At the DFT-HSE06 level, Al5Sb3Te3 in #25 (biaxially strained by +0.5% in the (001) plane) shows a calculated band gap of 1.5 eV.
According to DFT-r2SCAN, MoFe2B4 in #71 (biaxially strained by +2% in the (001) plane) has a net moment of 0.4 μB per atom.
According to MACE-MPA-0 (machine-learned potential), V4Mn3 in #166 has a bulk modulus of 206 GPa.
At the M08-SO level, Rb2AgRhF6 in #225 shows a calculated band gap of 8.0 eV.
At the DFT-PBEsol level, Sc2MnNi3 in Cmmm shows a lattice constant a of 4.146 Å, a lattice constant b of 12.66 Å, a lattice constant c of 3.187 Å, a density of 6.371 g/cm³, a mean distance to the nearest neighbour of 2.559 Å and a shortest distance from Ni to its first shell of neighbours of 2.515 Å.
At the HSE06+BSE level, COS in #160 (at 4 GPa) shows a binding energy of the lowest direct exciton of 2.641 eV and a refractive index at 589 nm with excitons of 1.990. In experiments on COS (R3m), the refractive index is 1.574 (film, at 670 nm, 50 K, two-angle laser interferometry).
At the DFT-PBEsol level, Mg3S2Se in #9 shows an energy of formation of -1.3 eV per atom.
According to DFT-HSE06, pyrochlore In2Ge2O7 has a calculated band gap of 3.2 eV. As measured, In2Ge2O7 (C2/m) has a band gap of 4.43 eV.